Task: estimate the LDA result for the (010) Al$_{2}$Se$_{3}$ surface (space group Cc, No. 9) (13.4-Å-thick slab).
Answer: EA 4.44 eV

Q: What does PBE+D3(BJ) give for a 2D slab of GeS$_{2}$ (space group P4$_{2}$/nmc, No. 137) (2 ML)?
A: The EA is 4.31 eV.

Q: What does HSEsol give for the (110) InP surface (12.6-Å-thick slab)?
A: The EA is 3.98 eV.
Measurements on it find an electron affinity of 4.4 eV ((110) face, derived from the photoelectric threshold).

Q: What does GGA-PBEsol give for the (100) rutile-type SiO$_{2}$ surface (10.5-Å-thick slab)?
A: The EA is 3.89 eV.
In the lab, SiO2 (amorphous) shows an electron affinity of 0.9 eV (300 K, approximate).